## As4O6 in Cmcm
r2SCAN+rVV10 results
mean atomic volume: 21.1 A^3/atom
experimental value: As4O6 (P21/c): volume 16.34 Å³/atom (298 K, diffraction)

## Bi2 La1 Se1 in Cmcm
rev-vdW-DF2 results
heat of formation: -0.99 eV/atom

## NaGaO2 in Pnma
r2SCAN+rVV10 results
mean atomic volume: 12.2 A^3/atom
experimental value: NaGaO2 (Pna21): volume 13.12 Å³/atom (diffraction)

## La4 O36 Ta11 V1 in P1
r²SCAN results
heat of formation: -3.27 eV/atom

## Ge1 O5 W1 in P4/n
r²SCAN results
magnetization M: 0.00 Bohr magnetons per atom

## Ag1 Rb1 S3 U1 in Cmcm
r2SCAN+rVV10 results
remark: the magnetic order is undecided
magnetization M: 0.33 Bohr magnetons per atom

## rutile SnO₂
G0W0@r2SCAN (with r2SCAN's spin-orbit coupling added) results
smallest direct bandgap in single-shot GW (G₀W₀) with spin–orbit effects: 3.41 eV
smallest vertical gap minus band gap by single-shot GW including spin-orbit effects: 0.00 eV

## Mg1 Pb4 Se5 in C2/m
HSE results
computed band gap: 0.96 eV

## Hf2 I2 Te1 in R3m
rev-vdW-DF2 results
magnetization M: 0.00 Bohr magnetons per atom

## cubic PbZrO₃
HSE results
computed minimum vertical gap between the valence and conduction bands: 3.48 eV
computed band gap in the presence of spin-orbit coupling: 3.10 eV
density: 8.06 g/cm³
energy relative to the most stable decomposition products: 100 meV atom⁻¹
experimental value: density 7.9826 g/cm³ (cubic perovskite, 520 K, X-ray density from lattice constant)

## TeO2 in C2/c
HSE results
computed band gap: 3.44 eV
experimental value: TeO2 (amorphous): optical gap 3.37 eV

## (101) In1 La1 Na2 Pb4 surface in I4/mmm
r2SCAN+rVV10 results
surface energy: 0.64 J/m^2

## HgBe4Te5 in C2
r²SCAN results
modulus of rigidity: 34 GPa
tensile modulus: 84 GPa

## MgSnO3 in P21/c
DD-RSH-CAM with spin-orbit coupling results
computed band gap: 5.52 eV
experimental value: MgSnO3 (phase not stated): optical gap 3.38 eV (film, direct allowed, spray-deposited from 1:1 Mg:Sn solution, annealed at 500 C, Tauc plot)

## Cd3 O6 Te1 in R-3
r²SCAN results
B0: 126 GPa

## Hf1 Ir5 Ti2 in Cmmm
OFR2 results
magnetization M: 0.00 Bohr magnetons per atom

## Be1 N2 Si1 in P-4m2, Fᵢ defect
r2SCAN, against HSE06's band edges results
donor ionisation energy (EC − ED): 2.87 eV
acceptor ionisation energy (EA − EV): 1.92 eV
depth ΔE of the deepest defect level from the closer of Ec and Ev: 1.92 eV

## B1 Ge1 Li1 O5 Zn1 in Pbam
r²SCAN results
density: 4.86 g/cm³
energy relative to the most stable decomposition products: 38 meV atom⁻¹
cohesive energy Ec: 5.14 eV/atom

## Ca1 F6 Mg1 Rb2 in P4/mbm
DD-r2SCANH with spin-orbit coupling results
computed band gap: 12.75 eV

## Nb10ZnAl4 in P42/mnm
r²SCAN results
density: 7.20 g/cm³
energy relative to the most stable decomposition products: -18 meV atom⁻¹
cohesive energy Ec: 5.67 eV/atom
D(EF): 0.66 per eV per atom

## Al1 N1 Y3 in Pm-3m
r²SCAN results
modulus of rigidity: 72 GPa
tensile modulus: 172 GPa

## Cu1 Ge2 Hf2 P1 S1 in P4/nmm
GGA-PBEsol results
modulus of rigidity: 90 GPa
tensile modulus: 223 GPa

## ZnSiP2 in Pna21
HSE06 with spin-orbit coupling where it matters, at 300 K results
m*_DOS,h (HSE06): 0.62 m0

## WRh in P4/mmm
r²SCAN results
B0: 318 GPa

## Al3 As5 Cd1 Pb1 in R3m, neutral v(Cd) defect, Cd-rich
r²SCAN results
formation energy: 0.03 eV

## Os1 S1 Si1 in P2₁/c, elements: metals
r2SCAN+rVV10 results
minimum swap energy ΔE_swap over pairs of unlike atoms: 5.13 eV

## (101) kyanite-type Al₂GeO₅ surface
r²SCAN results
surface energy: 1.44 J/m^2

## As1 Ga1 Ta1 in I4/mmm
r²SCAN results
magnetization M: 0.00 Bohr magnetons per atom

## I8 In2 Pd1 in C2/m
r2SCAN+rVV10 results
computed band gap: 1.19 eV

## TlLaThTiO6 in P4/nmm
r²SCAN results
mean atomic volume: 15.4 A^3/atom

## As2 K2 Li2 Ni1 S2 Sr1 in Pmma
r²SCAN results
magnetization M: 0.00 Bohr magnetons per atom

## Ga1 Ni5 Rh2 in P4/mmm
r²SCAN results
B0: 219 GPa